DFT results

formula  symmetry  case  method  computed E_gap [eV]  experimental value
GaAl2B3N6  Cm  -3% uniaxial strain along [100]  HSE06@PBE  5.46  -
CuO  P42/mmc  +1.5% biaxial strain in the (100) plane  PBEsol  0.00  -
ideal beta-cristobalite germanium dioxide  -  on the lattice of TiO2  GW (G₀W₀@LDA)  3.43  unstrained GeO2 (rutile, P42/mnm): band gap = 4.6 eV (single crystal, spectroscopic ellipsometry)
ordered W0.5Mo0.5S2  -  2D slab  r2SCAN  1.79  -
Ir3VO6  R3, No. 146  -  rev-vdW-DF2  0.19  -
cadmium chloride  R-3m, No. 166  -0.75% biaxial strain in the (0001) plane  HSE06  4.62  unstrained CdCl2 (R-3m): band gap = 6.4 eV (single crystal, near-normal-incidence reflectance)
hafnium silicate  Cmmm, No. 65  -  GW (G₀W₀@LDA)  3.98  HfSiO4 (amorphous): band gap = 6.0 eV
Hf2GeSiO8  I-4m2  -  PBEsol  4.65  -
L12 ScGa3  Pm-3m  on the lattice of ScAl3  PBE+SOC  0.00  unstrained ScGa3 (Pm-3m): band gap = 0 eV (a metal, no gap)
SbNbSe4  -  2D slab, +0.75% biaxial strain in its plane  PBE  0.00  -
ordered HgS0.5Se0.5  P3m1, No. 156  -1.2% biaxial strain in the (0001) plane  PBEsol  0.00  -
Rh5PtB6  R32, No. 155  -  PBEsol  0.00  -